Computed values

Calculations on Fr₃CsAt₄ [Im3̄m] with r2SCANh yield a computed band gap of 3.75 eV.
With TASK, we obtain for CaBe₂As₂ [P3̄m1] a computed band gap of 1.47 eV.
With MS2, we obtain for hcp rubidium a computed band gap of 0.00 eV. In experiments on Rb (Im-3m), the band gap is 0 eV (a metal, no gap).
With DSH, we obtain for COTe [R3m] a computed band gap of 5.51 eV.
Calculations on copper(III) fluoride [R3̄c] (biaxially strained by +2.4% in the (101̄0) plane, cell otherwise fixed) with WC yield a computed band gap of 0.00 eV.
With SCAN, we obtain for HfPdAl₂ [P4/mmm] (using the HfPdGa₂ cell parameters) a computed band gap of 0.00 eV.
Calculations on V₂Pt [Fmmm] with r2SCAN+rVV10 yield a computed band gap of 0.00 eV.
Calculations on Sr₂CN₂F₂ [P3̄m1] (under uniaxial strain of +1% in the [11̄00] direction, other dimensions fixed) with optB88-vdW yield a computed band gap of 3.73 eV.
Calculations on Mo₂Rh₃Ag₃ [Amm2] with HSE06 yield a computed band gap of 0.00 eV.
Calculations on Al₅InAs₆ [P3̄1m] with PBEsol+D3(BJ) yield a computed band gap of 0.00 eV.
Calculations on ordered Cd₀.₇₅Zn₀.₂₅O [P4̄3m] with HSE06 yield a computed band gap of 1.22 eV. Measurements on Cd0.75Zn0.25O (alloy, Fm-3m) find an optical gap of 2.8 eV.
Calculations on InAl₃P₃Sb [Pmm2] (-3% equibiaxial strain in (001)) with BLYP yield a computed band gap of 0.76 eV.
With PBEsol, we obtain for In2BiSbTe4 [P2/m] a computed band gap of 0.00 eV.
Calculations on NaLi₂TaSSe₃ [Cm] with PBEsol yield a computed band gap of 2.66 eV.
With MN12-SX, we obtain for PbGeSi₄ [Imm2] a computed band gap of 0.50 eV.
Calculations on NaLiZnSnSe₄ [Pc] with HSE06 yield a computed band gap of 2.50 eV.
Calculations on Sn₃PbSi₂ [Imm2] (using the Sn₃GeSi₂ cell parameters) with r2SCAN (remark: doubtful: the gap is so narrow that the bands may be crossed or inverted) yield a computed band gap of 0.03 eV.
With HSE06, we obtain for Nb2Pd3 [Immm] (+3% uniaxial strain along [010], other dimensions held) a computed band gap of 0.00 eV.
Calculations on HfAs [R3m] with HSE06 yield a computed band gap of 0.00 eV.
Calculations on AlBN₂ [P4̄m2] (at a pressure of 5 GPa) with LDA yield a computed band gap of 3.01 eV.
Calculations on Hf₃C₂N [P3̄m1] (sheared by +5.4% between the [0001] and [11̄00] axes) with HSE06 yield a computed band gap of 0.00 eV.
With RS-DDH, we obtain for ordered MgS₀.₅Se₀.₅ [R3̄m] (-0.5% equibiaxial strain in (0001)) a computed band gap of 3.08 eV.
With HSE06, we obtain for lead scandium niobate [P4/mmm] a computed band gap of 2.46 eV. As measured, Pb2ScNbO6 (alloy, Pm-3m) has a band gap of 3.2 eV (optical absorption edge).
Calculations on aluminium phosphate [P2₁] with HSE06 yield a computed band gap of 7.33 eV. Experimentally, AlPO4 (phase not stated) has an optical gap of 8.1 eV.
With OFR2, we obtain for ZrNi₂Cu [P4/mmm] (using the TiNi₂Cu cell parameters) a computed band gap of 0.00 eV.
With PBEsol, we obtain for LaScSe₂ [R3m] a computed band gap of 0.00 eV.
Calculations on rock salt barium selenide with LDA yield a computed band gap of 1.79 eV. Experiment gives it a band gap of 3.42 eV (NaCl structure, 2 K, indirect, X-Gamma).
Calculations on KCu₃S₂ [P3̄m1] with rVV10 yield a computed band gap of 1.18 eV. Measurements on KCu3S2 (C2/m) find a band gap of 1.46 eV (powder, UV-vis absorption).
Calculations on barium disilicide [P4₃32] (+2.4% equibiaxial strain in (001)) with PBEsol yield a computed band gap of 0.00 eV. Experimentally, unstrained BaSi2 (phase not stated) has a band gap of 1.3 eV (indirect, approximate).
Calculations on Pd₃Pt₃Ag₂ [P2/m] with vdW-DF2 yield a computed band gap of 0.00 eV.
With PBEsol+D3(BJ), we obtain for In₂GaAlSb₄ [I4̄] (remark: doubtful: the gap is so narrow that the bands may be crossed or inverted) a computed band gap of 0.12 eV.
With HISS+SOC, we obtain for Au₃Cu₅ [Cmmm] (-1.2% equibiaxial strain in (001)) a computed band gap of 0.00 eV.